Within DFT (PBEsol), Rb2TiWN4 (space group I-4) is found to have a static relative permittivity of 16.7. Within HSE06+D3, C6H16CoN10O8 (space group P-1) is found to have an atomic volume of 8.5 Å³/atom. In the lab, it shows a volume of 8.76 Å³/atom (193 K, diffraction).